Simulation summary

| crystal | symmetry | case | functional | remark | result | experiment |
|---|---|---|---|---|---|---|
| SrZnTaO$_{4}$ | I4mm, no. 107 | - | MACE-MPA-0 (machine-learned potential) | without LO-TO splitting | highest-frequency Γ mode without LO–TO splitting 636 cm^-1 | - |
| Mn$_{2}$NiAuAs$_{2}$ | R3m, no. 160 | - | DFT-PBE | - | volume 17 Å³ per atom | - |
| MnNi$_{2}$Ge$_{2}$ | Cmcm, no. 63 | -2% (100) biaxial strain | PET-MAD-S 1.6 (machine-learned potential) | doubtful | strain energy 4.583 meV/atom; average in-plane stress (tensile positive) -2.608 GPa | - |
| InGa6ScN8 | P-42m | - | DFT-PBE | - | directional harmonic mean hole mass ⟨1/m$_{h}$*⟩⁻¹ 1.652 m0 | - |
| FeS$_{2}$ | Pnnm, no. 58 | cell parameters taken from FeSe$_{2}$ | DFT-PBEsol | doubtful: the gap is so narrow that the bands may be inverted | effective mass of electrons 1.53 m0 | - |
| Cd3Hg2Zn2Te7 | R3m | +2.25% biaxial strain in the (0001) plane, other dimensions held | DFT-PBE | - | strain energy 8.108 meV/atom; average in-plane stress (tensile positive) 1.703 GPa | - |
| In$_{2}$Ga$_{3}$AlN$_{6}$ | Cm, no. 8 | - | PET-OMat-S (machine-learned potential) | - | isotropic shear modulus μ (Hill approximation) 87.02 GPa; VRH Young's modulus 218.6 GPa; Poisson's ratio (Voigt–Reuss–Hill average) 0.256; Vickers hardness (empirical model) 13.14 GPa; polycrystalline longitudinal sound velocity 6.695 km s⁻¹; transverse acoustic velocity v$_{T}$ in polycrystalline form 3.834 km s⁻¹ | - |
| LiCuS | P6$_{3}$/mmc, no. 194 | - | DFT-HSE06 | - | calculated E$_{gap}$ 1.8 eV | LiCuS (phase not stated): optical gap 2.5 eV (assuming forbidden direct transition, sputtered film, optical transmission and reflection) |
| Nb$_{2}$VRe | P2/m, no. 10 | uniaxially strained by +2% along [010] | DFT-PBEsol | - | minimum optical phonon frequency ω$_{min}$ at the Γ point (imaginary modes negative) 151.5 cm^-1 | - |
| NbMoO5 | I4mm | - | DFT-r2SCAN | doubtful: it includes the strain energy of another functional's geometry | E$_{form}$ -2.3 eV/atom | - |
| Bi8Te9 | R-3m | - | r2SCAN+D3(BJ) | - | volume 35 Å³ per atom | volume 34.02 Å³/atom (diffraction) |
| ZrHf3Si4 | Pm | - | MACE-MPA-0 (machine-learned potential) | - | volume 17 Å³ per atom | - |
| Mn$_{2}$Fe$_{3}$Ni$_{7}$ | Fmmm, no. 69 | +0.5% (001) biaxial strain | DFT-PBEsol | - | a 4.988 Å; lattice parameter b 7.034 Å; c-axis length 14.95 Å; theoretical density 8.716 g/cm³; nearest-neighbor distance averaged over all atoms 2.467 Å; d$_{min}$(Mn–first shell) 2.488 Å | - |
| Mn$_{6}$ZnGaC$_{2}$ | P4/mmm, no. 123 | - | MACE-MPA-0 (machine-learned potential) | - | E$_{form}$ -0.1 eV/atom | - |
| CuZr | Cm, no. 8 | +1.5% (010) biaxial strain | DFT-PBE | - | volume 18 Å³ per atom | - |
| TaRu$_{3}$ | Pm$\bar{3}$m, no. 221 | - | PET-OMat-S (machine-learned potential) | - | isotropic shear modulus μ (Hill approximation) 113.9 GPa; VRH Young's modulus 297.8 GPa; C$_{11}$ 354.2 GPa; C$_{12}$ 209.0 GPa; C$_{44}$ 154.1 GPa; Poisson's ratio (Voigt–Reuss–Hill average) 0.307 | - |